Simulation summary

| compound | symmetry | case | theory | remark | highest zone-center phonon [cm-1] | expt. |
|---|---|---|---|---|---|---|
| RbYIn2F6 | R3 | pressurized to 1.5 GPa | HSE06 | without LO-TO splitting | 455 | - |
| TaMoS3Se | P3m1 | - | r2SCAN+D3(BJ) | without LO-TO splitting | 452 | - |
| ZnMoF6 | R-3 | - | r2SCAN | without LO-TO splitting | 641 | - |
| LaNi2BiC | Cmcm | - | PBEsol | without LO-TO splitting | 927 | - |
| Ta3W4Nb | Pmm2 | - | PET-OMAD-S (machine-learned potential) | without LO-TO splitting | 263 | - |
| Cd5ZnS4Se2 | P3m1 | - | PBEsol | without LO-TO splitting | 316 | - |
| selenium(IV) oxide | P42/mbc | shear strain of +2.25% between the [110] and [001] directions | HSE06+D3(BJ) | without LO-TO splitting | 972 | - |
| MgBeGe2As4 | I-4 | on the lattice of MgBeSi2As4 | r2SCAN | without LO-TO splitting | 508 | - |
| BSi2P | I-42d | at 6 GPa | r2SCAN | without LO-TO splitting | 807 | - |
| BaCdCO3F2 | P63/m | - | r2SCAN+D4 | without LO-TO splitting | 1462 | - |
| CdPtAl5 | P4/mmm | - | PBEsol | without LO-TO splitting | 304 | - |
| rock-salt gallium(II) telluride | Fm-3m | -3% uniaxial deformation along [111], cell otherwise fixed | PBEsol | without LO-TO splitting | 105 | unstrained GaTe (C2/m): highest zone-centre phonon 284 cm⁻¹ (Raman scattering) |